First-principles data

1. η-AuSn<sub>4</sub> (space group Ccce), uniaxial strain ε = +3% along [100]: GGA-PBEsol mean atomic volume 25.1 Å³ per atom; vs observed: unstrained AuSn4 (Aea2): volume 24.84 Å³/atom (diffraction)
2. Ag<sub>2</sub>SiTe<sub>3</sub> (space group Cm): r²SCAN mean atomic volume 30.5 Å³ per atom
3. Rb<sub>2</sub>Ag<sub>2</sub>ThS<sub>4</sub> (space group C2/m): GGA-PBEsol mean atomic volume 25.5 Å³ per atom
4. MoGeAs (space group P4/nmm): MS0 mean atomic volume 15.9 Å³ per atom
5. NiMn (space group Pmmn): r²SCAN mean atomic volume 10.4 Å³ per atom; vs observed: NiMn (P4/mmm): volume 11.89 Å³/atom (diffraction)
6. Ti3MoNi2 (space group P4/mmm): PET-OMat-S (machine-learned potential) mean atomic volume 14.4 Å³ per atom
7. Ge<sub>2</sub>BiNbO<sub>6</sub> (space group R3): vdW-DF2 mean atomic volume 17.4 Å³ per atom
8. LiIrTe<sub>2</sub> (space group P-3m1): PET-OMAD-S (machine-learned potential) mean atomic volume 21.0 Å³ per atom
9. PtAu<sub>4</sub> (space group I4/m), +1.5% equibiaxial strain in (100): EAM (force field) mean atomic volume 17.5 Å³ per atom
10. LiHg<sub>2</sub>AlSe<sub>4</sub> (space group I-4): LDA mean atomic volume 24.7 Å³ per atom
11. NbS (space group P-6m2): LDA mean atomic volume 14.8 Å³ per atom; vs observed: volume 15.55 Å³/atom (diffraction)
12. Ga<sub>3</sub>AlAs<sub>3</sub>Sb (space group R3m): PET-OMat-S+D3(BJ) (machine-learned potential) mean atomic volume 24.3 Å³ per atom
13. Tl<sub>2</sub>At<sub>3</sub> (space group I4<sub>1</sub>/amd): r²SCAN mean atomic volume 42.5 Å³ per atom
14. ordered Hg<sub>0.5</sub>Zn<sub>0.5</sub>Te (space group Cm): SevenNet-0 (machine-learned potential) mean atomic volume 32.9 Å³ per atom
15. ZnPS<sub>3</sub> (space group C2/m): LDA mean atomic volume 18.6 Å³ per atom
16. CdB<sub>2</sub>GeO<sub>6</sub> (space group R-3): MACE-MPA-0 (machine-learned potential) mean atomic volume 10.1 Å³ per atom
17. Au3NbSe3Te (space group R3m): r²SCAN mean atomic volume 28.5 Å³ per atom
18. Ti<sub>2</sub>PdAg (space group P4/mmm): GGA-PBEsol mean atomic volume 15.6 Å³ per atom
19. orthorhombic NiSe<sub>2</sub>: r²SCAN mean atomic volume 17.9 Å³ per atom; vs observed: NiSe2 (Pa-3): volume 17.65 Å³/atom (diffraction)
20. Cu2ZnSnSe3S (space group Cm): BEEF-vdW mean atomic volume 23.6 Å³ per atom
21. Al<sub>6</sub>P<sub>3</sub>SbAs<sub>2</sub> (space group Cm): GFN1-xTB (tight binding) mean atomic volume 21.9 Å³ per atom
22. LaCu2BiO2Se2 (space group P4mm), +1.5% biaxial strain in the (100) plane: GGA-PBEsol mean atomic volume 17.5 Å³ per atom
23. KC (space group P-62m): r²SCAN mean atomic volume 23.8 Å³ per atom; vs observed: KC (C2/m): volume 32.07 Å³/atom (diffraction)
24. LiCu<sub>2</sub>VSe<sub>3</sub>S (space group Cm): r²SCAN mean atomic volume 23.2 Å³ per atom
25. ordered GaSb<sub>0.5</sub>As<sub>0.5</sub> (space group R3m), superlattice with 4/4 periodicity: GGA-PBEsol mean atomic volume 25.6 Å³ per atom
26. Si<sub>6</sub>CGe<sub>5</sub> (space group C2): HSE mean atomic volume 19.0 Å³ per atom
27. La<sub>2</sub>PdCu (space group Fm-3m): GGA-PBEsol mean atomic volume 23.4 Å³ per atom
28. Nb<sub>3</sub>Rh (space group Fm-3m): PET-OMat-S (machine-learned potential) mean atomic volume 17.1 Å³ per atom; vs observed: Nb3Rh (Pm-3n): volume 16.73 Å³/atom (diffraction)
29. ScGaCO (space group P6<sub>3</sub>mc): GGA-PBEsol mean atomic volume 11.8 Å³ per atom
30. BeLi2SiTe4 (space group I-4): GGA-PBEsol mean atomic volume 26.8 Å³ per atom
31. HfTiMoPt (space group P4mm): LDA mean atomic volume 16.1 Å³ per atom
32. PbZn<sub>3</sub>Se<sub>2</sub>Te<sub>2</sub> (space group Cm): PET-OMat-S (machine-learned potential) mean atomic volume 25.9 Å³ per atom